Calculated properties

When Ge1 Mg2 N4 Pb1 (Pmn2₁) (keeping the Mg₂SnGeN₄ lattice) is calculated with HSE12s, the theoretical band gap is 2.21 eV.
When Ag1 Hf2 (I4/mmm) is calculated with BEEF-vdW, the energy of formation is -0.09 eV per atom.
When Al3 Ge1 Ru4 (P4/mmm) (keeping the Fe₄Al₃Ge lattice) is calculated with AM05, the density of states within about 0.2 eV of the Fermi level is 0.556 states/eV per atom.
We ran PBEsol on Cu3 Sn1 (P6₃/mmc) (shear strain of +0.75% between the [1-100] and [11-20] directions) and found that its lowest optical phonon at the zone centre (negative if imaginary) is 85.04 cm⁻¹.
We ran PBEsol on Cu1 Rh1 Te4 (P2/m) (-0.8% strain applied along the [100] axis) and found that its density of states within about 0.2 eV of the Fermi level is 0.442 states/eV per atom, its energy relative to the unstrained cell is 0.242 meV/atom and its uniaxial stress, positive in tension is -0.492 GPa.
When ordered SrRu₂SiAs₀.₅P₀.₅ (Amm2) is calculated with HSE06, the bulk modulus is 86 GPa.
We ran evGW@r2SCAN on K2Cd2OSe2 (C2/m) (+1.5% biaxial strain in the (010) plane) and found that its theoretical band gap is 2.83 eV.
When Al3N2As (I-4m2) (on the lattice of Al3N2P) is calculated with HSE06 (remark: without LO-TO splitting), the top optical phonon is 677 cm⁻¹.
When FrScSe2 (R-3m) is calculated with HISS, the theoretical smallest direct gap is 2.919 eV, the hole mass (harmonic mean over directions) is 0.439 m_e, the shear modulus (Hill average) is 26.78 GPa, the Young's modulus (Hill average) is 66.74 GPa, the elastic constant C11 is 78.80 GPa and the elastic constant C12 is 23.63 GPa.
We ran r2SCAN on ordered Ba₀.₂₅Sr₀.₂₅Ca₀.₅S₂ (P2) and found that its mean electron mass is 0.72 electron masses.
When C1 Fe2 Ga2 Y1 (P4/mmm) is calculated with PBEsol+DMFT, the largest lasting moment of a d shell in the paramagnet is 0.456 μB, the largest instantaneous moment of a d shell is 1.787 μB and the mass enhancement of the quasiparticles is 1.438.
When Ti2RuB2 (P4/mbm) is calculated with SevenNet-0 (machine-learned potential), the volume is 11.2 Å³ per atom.
We ran LDA on SrCaCdGa (F-43m) and found that its energy of formation is -0.38 eV per atom.
When V₂AlC MAX phase (-3% strain applied along the [11-20] axis) is calculated with SOGGA, the volume is 11.4 Å³ per atom.
We ran RPA@r2SCAN on Mg1 N1 S1 Y1 (P4/mmm) and found that its energy of formation is -1.65 eV per atom.
We ran HSE06 on Pb4Cd2S3Se3 (C2/m) and found that its theoretical band gap is 1.15 eV.
We ran PBEsol on BiSbO3 (Pna21) and found that its volume is 17.1 Å³ per atom.
When Mo4 Nb2 Ti1 (R3m) is calculated with PBEsol, the density of states within about 0.2 eV of the Fermi level is 0.748 states/eV per atom, the shear modulus (Hill average) is 77.69 GPa, the Young's modulus (Hill average) is 208.9 GPa, the elastic constant C11 is 317.2 GPa, the elastic constant C12 is 175.4 GPa and the elastic constant C13 is 181.3 GPa.
When AgAlS2 (I-42d) is measured, the band gap is 3.13 eV (single crystal, room-temperature gap). We ran GLLB-SC on chalcopyrite AgAlS2 (I-42d) and found that its theoretical band gap is 3.77 eV.
Experiment gives VO2 (P42/mnm) a volume of 9.77 Å³/atom (diffraction). We ran PBEsol on rutile VO₂ and found that its volume is 9.6 Å³ per atom.
We ran PBEsol on La2AlSi2 (Immm) and found that its bulk modulus is 76 GPa.
When B2NP (P-4m2) (+2.4% biaxial strain in the (001) plane) is calculated with GW (G0W0 from PBE), the theoretical smallest direct gap is 1.305 eV.
When Bi4Se3O4 (Amm2) (-1.2% biaxial strain in the (010) plane) is calculated with HLE16, the theoretical smallest direct gap is 1.540 eV.
When Ag2 Hg1 Se1 Si1 Te3 (Cm) is calculated with MS-B86bl, the energy of formation is -0.14 eV per atom.